Task: estimate the DFT (LDA) result for a two-dimensional (2D) nanosheet of CrCoCl₆.
Answer: calculated bandgap energy 0.9 eV

Q: What does optB88-vdW give for K₂TeOF₄ (space group No. 63)?
A: The calculated bandgap energy is 4.9 eV.

Task: estimate the DFT-PBEsol result for Cu₅FBr₄ (space group No. 139) (6 GPa).
Answer: calculated bandgap energy 0.0 eV

Q: What does DFT-HSE06 give for Bi₂Sb₂Se₃Te₃ (space group No. 6) (-1.5% (001) biaxial strain)?
A: The calculated bandgap energy is 0.5 eV.

Q: What does HSE06@PBE give for LuNaSSe (space group I41md)?
A: The calculated bandgap energy is 2.9 eV.

Q: What does DFT-PBE give for AlIn₂N₃ (space group No. 146)?
A: The calculated bandgap energy is 0.6 eV.

Q: What does GW (G0W0 from PBE) give for tetragonal ZrOS?
A: The calculated bandgap energy is 1.7 eV.

Q: What does DFT-PBEsol give for VWSe₂Te₂ (space group No. 156)?
A: The calculated bandgap energy is 0.0 eV.

Task: estimate the DFT-PBEsol result for AuZn (space group Fd-3m).
Answer: calculated bandgap energy 0.0 eV
In the lab, AuZn (CsCl type, Pm-3m) shows a band gap of 0 eV (a metal, no gap).

Task: estimate the rev-vdW-DF2 result for ordered AlTe₀.₅Se₀.₅ (space group No. 160).
Answer: calculated bandgap energy 1.0 eV

Q: What does PBE0 give for ordered AlP₀.₇₅As₀.₂₅ (space group No. 38)?
A: The calculated bandgap energy is 2.7 eV.

Q: What does PBE0 give for hexagonal BN?
A: The calculated bandgap energy is 5.5 eV.
Measurements on it find a band gap of 5.97 eV (hexagonal, single crystal).

Q: What does DFT-r2SCAN give for VW₂Ti₃N₆ (space group No. 38)?
A: The calculated bandgap energy is 0.0 eV.

Task: estimate the optB88-vdW result for ZnPtGe₂ (space group No. 164).
Answer: calculated bandgap energy 0.0 eV

Task: estimate the vdW-DF-cx result for ordered Zr₀.₂₅Ti₀.₇₅O₂ (space group No. 21) (under uniaxial strain of +2% in the [001] direction).
Answer: calculated bandgap energy 2.2 eV

Q: What does DFT (LDA) give for a two-dimensional (2D) nanosheet of HfTe₅?
A: The calculated bandgap energy is 0.0 eV.

Task: estimate the HSE06@PBE result for a sheet of PtO2 (-0.8% biaxial strain in its plane).
Answer: calculated bandgap energy 3.4 eV

Task: estimate the DFT-PBE result for ordered Na₀.₂₅Li₁.₇₅O (space group No. 166).
Answer: calculated bandgap energy 2.2 eV

Q: What does HSE06@PBE give for ordered Ga₀.₇₅Al₀.₂₅As (space group No. 8) (+1% (001) biaxial strain)?
A: The calculated bandgap energy is 1.3 eV.
Experimentally, Ga0.75Al0.25As (alloy, F-43m) has a band gap of 1.81 eV (film, 300 K, direct, reflectivity).

Q: What does LAK give for AlGaAsSb (space group No. 156) (+5.4% shear, axes [11̄00] and [0001]) (remark: doubtful: so small a gap may close between the k-points)?
A: The calculated bandgap energy is 0.1 eV.

Task: estimate the DFT-PBEsol result for CdCaO₂ (space group No. 51) (with the lattice vectors of CaPbO₂).
Answer: calculated bandgap energy 0.0 eV
Experimentally, unstrained Cd0.5Ca0.5O (alloy, Fm-3m) has an optical gap of 2.83 eV.

Task: estimate the vdW-DF result for FeCo (space group No. 65) (under uniaxial strain of -1% in the [001] direction).
Answer: calculated bandgap energy 0.0 eV
Measurements on unstrained FeCo (phase not stated) find a band gap of 0 eV (metallic, no gap).

Q: What does DFT (LDA) give for NbP (space group No. 187) (-2.25% (101̄0) biaxial strain)?
A: The calculated bandgap energy is 0.0 eV.
When unstrained NbP (non-centrosymmetric tetragonal, I41md) is measured, the band gap is 0 eV (metallic, no gap).

Task: estimate the SCAN result for BaSb₂ (space group No. 11) (+1.5% (001) biaxial strain).
Answer: calculated bandgap energy 0.0 eV